DFT results

DFT-PBEsol run on FeCoB (Ima2), neutral Co-on-Fe antisite, under +1.5% of biaxial strain in the (001) plane ({100} on the underlying tetragonal axes), 24-atom cell finished: density of states within about 0.4 eV of the Fermi level = 0.860 states/eV per atom, spin polarisation near the Fermi level = -36.11 %, net spin moment of the cell = 22.74 μB, largest spin moment on one atom = 1.959 μB
WC run on TiNiSi4 (R-3m), neutral Ti-on-Si antisite defect (Ti_Si) (7-fold site), 24-atom simulation cell finished: density of states within about 0.4 eV of the Fermi level = 0.531 states/eV per atom
PBE+D3(BJ) run on BiSbI6 (R3), sheet, 3-layer-thick film finished: mean distance to the nearest neighbour = 3.042 Å, height between the outermost atoms = 17.34 Å, mean spacing of the layers = 6.870 Å
DFT-HSE06 run on SnSb2S2Te2 (R3m), sheet, 2 layers (remark: doubtful: the step to a band edge, which was taken from another method's bands, may not hold here) finished: computed band gap = 0.3 eV
PET-OMat-S (machine-learned potential) run on ordered Ga0.25Al0.75Sb0.5As0.5 (Amm2) finished: energy of formation = -0.3 eV/atom
DFT (LDA) run on PbSeO3 (P21/m), sheet, 2 layers finished: hole mass (harmonic mean over directions) = 5.491 m_e
DFT-PBEsol run on BaNiSe2 (R-3m), neutral Se monovacancy (V_Se), relative to the pure elements, supercell of 32 atoms finished: defect formation energy = 1.3 eV
DFT-PBE run on Bi4PO4Cl (C2/m) finished: mean electron mass = 0.20 m_e
revPBE run on InBTeF4 (F-43m), As substituting for Te (As_Te), substitution level 1/4 (remark: doubtful: the average over energy may be far from the value at the Fermi level itself, and can even change the other way) finished: density of states within about 0.4 eV of the Fermi level = 0.267 states/eV per atom
DFT-PBEsol run on Ga3PAsSb (P3m1) finished: energy of formation = -0.2 eV/atom
DFT-PBE run on TiWMoNi (F-43m) finished: volume = 15 Å³/atom
DFT-PBEsol run on InBP2 (11-20) (R3m), 3.6-Å-thick slab finished: electron affinity = 4.3 eV
MACE-MPA-0 (machine-learned potential) run on ordered Hf0.5Zr0.5NiAl (P-62m), neutral Ni monovacancy (V_Ni) (site 3 of 3), relative to the pure elements, supercell of 36 atoms finished: defect formation energy = 1.8 eV
DFT-r2SCAN run on TiSiC2 (P3m1), In substituting for Ti (site 2 of 3), 1 in 9 (remark: doubtful: it includes the strain energy of another functional's geometry) finished: substitution energy = 3.6 eV
DFT-HSE06 run on ordered Ge0.75Si0.25 (11-20) (P3m1), film thickness: 9.9 Å, termination: H finished: computed smallest direct gap = 2.087 eV
r²SCAN+rVV10 run on NbW (Pm) finished: density of states within about 0.4 eV of the Fermi level = 0.655 states/eV per atom
DFT-PBE run on ordered ZnS0.4Se0.4Te0.2 (1 0 0) (Imm2), 8.0-Å-thick slab finished: computed smallest direct gap = 1.863 eV
DFT-PBEsol run on GaAlNP (11-20) (P3m1), 5.3-Å-thick slab finished: electron affinity = 4.4 eV
DFT (LDA) run on TiSi2O6 (C222), neutral Si monovacancy (V_Si), relative to the pure elements, supercell of 36 atoms finished: defect formation energy = 13.2 eV
r²SCAN+rVV10 run on H2FeO2 (P-3m1) finished: volume = 8 Å³/atom; vs experimental value: H2FeO2 (Cmcm): volume 7.45 Å³/atom (diffraction)
DFT (LDA) run on MnNiCl2Br2 (C2/m) finished: largest spin moment on one atom = 4.476 μB
WC run on MgZnO2 (P-4m2), Au substituting for Mg, 12.5% Au finished: net spin moment of the cell = 0.998 μB, largest spin moment on one atom = 0.325 μB
DFT-r2SCAN run on RuCoPtNi (P4mm) (remark: doubtful: it includes the strain energy of another functional's geometry) finished: energy of formation = 0.1 eV/atom
PBE+D3(BJ) run on ordered Sr0.25Ca0.75Pb3 (Im-3m), neutral N at an interstitial site (N_i), relative to the pure elements, supercell of 32 atoms (remark: doubtful: it includes the strain energy of another functional's geometry) finished: defect formation energy = 3.1 eV
DFT-r2SCAN run on Na2ZnS2 (Ibam), neutral S vacancy, 30-atom cell, from the pure elements (remark: doubtful: it includes the strain energy of another functional's geometry) finished: defect formation energy = 3.5 eV
DFT-PBEsol run on C (Ia-3), Sn substituting for C, 1 in 32 finished: lattice constant a = 4.588 Å, mean distance from the doped site to its 4 nearest neighbours = 1.961 Å, change in volume per atom = 9.422 %
rev-vdW-DF2 run on ScNbSe4 (P2/m), sheet, layer number N = 1 finished: computed band gap = 0.0 eV
DFT-PBEsol run on SnS2, neutral S-on-Sn antisite in a sheet, 36-atom cell finished: electron affinity = 5.3 eV
HSE06@PBE run on ordered Si0.5Ge0.5 (11-20) (P3m1), film thickness: 5.9 Å, termination: H finished: computed band gap = 2.1 eV; vs experimental value: Si0.5Ge0.5 (alloy, amorphous): optical gap 1.43 eV (film, hydrogenated a-Si,Ge:H, about 50 at.% Ge, magnetron sputtered, Tauc plot)
PBE+D3(BJ) run on molybdenum sulfoselenide (C2/m), sheet, layer number N = 1 finished: computed band gap = 1.6 eV; vs experimental value: MoSeS (P3m1): optical gap 1.68 eV (film, 1 layer, photoluminescence)
DFT-PBE run on AuGa2, (111) film, about 7 Å thick, with In for the outermost Ga finished: mean distance to the nearest neighbour = 2.719 Å, height between the outermost atoms = 6.059 Å, distance from a replaced site to the nearest atom of the rest of the film = 2.834 Å
DFT-PBE run on ordered Mo0.5W0.5PO5 (P4mm) (remark: doubtful: the run may have ended in a false, metastable or unconverged electronic or spin state) finished: net moment = 0.0 μB/atom